Computed values

With r2SCAN, we obtain for a sheet of GeSb2Se2Te2 (R3m) (2 layers) (remark: doubtful) a vacuum work function of 6.05 eV.
With MACE-MPA-0 (machine-learned potential), we obtain for NiCo5Pt2 (Immm) an arithmetic mean of the Voigt and Reuss shear moduli of 112.9 GPa, a Hill Young's modulus EH of 289.1 GPa, a maximum phonon frequency at Γ (simulation cell) of 250.1 cm^-1, a mixing enthalpy with respect to Cmmm PtNi3 and Cmmm PtCo3 of -3.34 meV/atom, a ν_VRH of 0.281 and a polycrystalline longitudinal sound velocity of 5.448 km/s.
With PBE, we obtain for a (100)-oriented slab of Pt2GeSi (about 8 Å thick ({110} on the underlying tetragonal axes), with Ta for the outermost Ge) a vacuum work function of 4.70 eV.
With r2SCAN, we obtain for the (11-20) surface of CaCd2As2 (P-3m1) (8.7 Å film) a CBM depth below vacuum of 3.56 eV.
With LDA, we obtain for a sheet of GaSe (P-6m2) (3 layers) a CBM depth below vacuum of 4.44 eV. In the lab, GaSe (phase not stated) shows an electron affinity of 3.35 eV.
With PBE, we obtain for Nb5HfN6 (C2/m) a volume of 11.0 Å3/atom.
With LDA, we obtain for a neutral selenium-on-germanium antisite defect (Se_Ge) in a sheet of GeSSe (under -1% of biaxial strain in its plane, 36-atom cell) (remark: doubtful) an ionization potential of 5.83 eV.
Calculations on a (110)-oriented slab of WSi2 (about 11 Å thick) with PBEsol yield a vacuum work function of 4.39 eV.
With HSE03, we obtain for a freestanding sheet of MoWSe3S (remark: doubtful) a CBM depth below vacuum of 3.47 eV.
With PBEsol, we obtain for Zn3CdO4 (Cm) (remark: doubtful: the gap is so narrow that the bands may be inverted) an electron effective mass of 0.07 m_e.
With PBE, we obtain for the (001) surface of Fe (Fm-3m) (5.1 Å film) (remark: doubtful) an electronic density of states near the Fermi level (within about 0.2 eV) of 2.587 states/eV per atom.
With GLLB-SC, we obtain for the Y2O3 (0001) surface (R-3c) (7.5 Å film) a calculated min. direct gap of 7.773 eV. In experiments on bulk Y2O3 (Ia-3), the optical gap is 5.61 eV (polycrystal, Tauc analysis of the UV absorption edge).
With PBEsol, we obtain for Zn substituting for Al in GaAlNAs (P3m1) (25% Zn) a lattice parameter a of 3.481 Å, a lattice parameter c of 6.091 Å, an average bond length at the dopant site (3 nearest neighbors) of 2.185 Å and a change in average atomic volume of -0.411 %.
With PET-OMAD-S (machine-learned potential), we obtain for a freestanding sheet of Sc4Se2TeS3 an enthalpy of mixing from the two-dimensional end members Sc2SeTe2 and Sc2SeS2 of the same structure type of 0.166 meV/atom.
Calculations on γ-CuBr (F-43m) with PET-MAD-S 1.6 (machine-learned potential) yield a formation enthalpy of -0.42 eV per atom. Measurements on it find a formation enthalpy of -105.6 kJ/mol (powder, 298.15 K, HBr solution calorimetry).
Calculations on the (001) surface of diamond-cubic Ge (Fd-3m) (21.3 Å film, hydrogen-capped) with rSCAN yield an ionization potential of 4.61 eV.
With PET-OMat-S (machine-learned potential), we obtain for a neutral tellurium self-interstitial (Te_i) in Mo4S5SeTe2 (P3m1) (36-atom cell, from the pure elements) (remark: doubtful: it includes the strain energy of another functional's geometry) an E_f of 2.91 eV.
Calculations on the TiZrN2 (11-20) surface (R-3m) (9.3 Å film) with PBEsol yield a ⟨dNN⟩ of 2.086 Å, a z_max − z_min of the slab's atomic positions of 7.664 Å and a smallest interatomic separation of 1.972 Å.
With GLLB-SC, we obtain for pyrite-type MgTe2 (Pa-3) a hole eff. mass (directional harmonic avg.) of 0.622 m_e.
With PBEsol, we obtain for Ga2In4As2PSb3 (C2) an average distance between P and its 4 nearest neighbours of 2.485 Å and an average distance between As and its 4 nearest neighbours of 2.604 Å.
With r²SCAN+rVV10, we obtain for Mg2CdZn3S3Se3 (P31m) an incompressibility of 62 GPa.
With r2SCAN, we obtain for the ReMoS2Te2 (110) surface (Imm2) (5.1 Å film) (remark: doubtful: it includes the strain energy of another functional's geometry) an E_surf of 0.51 J/m².
With PBE+D3(BJ), we obtain for a freestanding sheet of Pt3HfSe8 (P2/m) (2 layers) a ⟨dNN⟩ of 2.535 Å, a thickness between the outermost atoms of 8.879 Å and a mean interlayer d-spacing of 5.412 Å.
With PBE0@PBE, we obtain for the chalcopyrite GaAgSe2 (110) surface (6.3 Å film) a CBM depth below vacuum of 3.88 eV.